wurtzite AlP (P6_3mc) was studied in PBE, where its volume per atom equals 20.9 Å^3/atom.

rock-salt CrN (Fm-3m) was studied in PBEsol (remark: not the ground state), where its bulk modulus B0 equals 201 GPa. Measurements on it find a bulk modulus of 257 GPa (powder, 300 K, synchrotron X-ray diffraction in a large-volume press).

Within rev-vdW-DF2, Ga2NAs (P3m1) (at p = 2 GPa) is found to have an electronic DOS in a window of about ±0.4 eV centered on the Fermi energy of 0.288 states/eV per atom.

Within LDA, InGaAlP3 (P3m1) is found to have a theoretical band gap of 1.02 eV.

La5Si5I3 (C2/m) (ε_biax = -2% in the (001) plane) was studied in PBEsol, where its a equals 23.36 Å, its cell length b equals 4.114 Å, its c-axis lattice parameter equals 15.93 Å, its crystallographic density Dx equals 5.620 g/cm^3, its nearest-neighbor distance averaged over all atoms equals 2.838 Å and its d_min(Si–first shell) equals 2.352 Å.

Within PBE, Pt2Pd4GeSi2 (Amm2) (-1.6% uniaxial strain along [001]) is found to have an a of 3.639 Å, a cell length b of 11.12 Å, a c-axis lattice parameter of 6.663 Å, a crystallographic density Dx of 11.64 g/cm^3, a nearest-neighbor distance averaged over all atoms of 2.476 Å and a d_min(Pt–first shell) of 2.377 Å.

MnFe2Ga (I4/mmm) (+0.75% biaxial strain in the (001) plane) was studied in MACE-MPA-0 (machine-learned potential), where its volume per atom equals 12.0 Å^3/atom.

ordered Sc0.8In0.2N (I4/mmm) was studied in PBE (remark: without LO-TO splitting), where its top zone-centre optical mode equals 617 cm⁻¹.

Within r²SCAN, BaSnZr2O6 (Pmm2) is found to have a theoretical band gap of 3.29 eV.

Within PET-OMat-S (machine-learned potential), SnGe5Se2Te4 (Cm) is found to have a volume per atom of 27.8 Å^3/atom.

ordered W0.75Mo0.25O3 (Pmm2) (ε_biax = -1.5% in the (001) plane) was studied in HSE06@PBE, where its theoretical smallest direct gap equals 2.017 eV.

CsRb3F2Br2 (I4/mmm) was studied in PBE, where its formation energy equals -2.13 eV/atom.

Within PBE, VTi3Si4 (Pmmm) is found to have a volume per atom of 14.2 Å^3/atom.

AlNbO4 (P2_1/c) (at p = 3 GPa) was studied in r²SCAN, where its hole effective mass mh* harmonically averaged over directions equals 1.583 m_e.

Within r²SCAN, K4Cu3FeF12 (Amm2) is found to have a net magnetization of 0.20 μB/atom.

Within PBEsol, ordered Mg0.75Cd0.25O (Pm-3m) (remark: doubtful) is found to have a hole effective mass mh* harmonically averaged over directions of 0.594 m_e.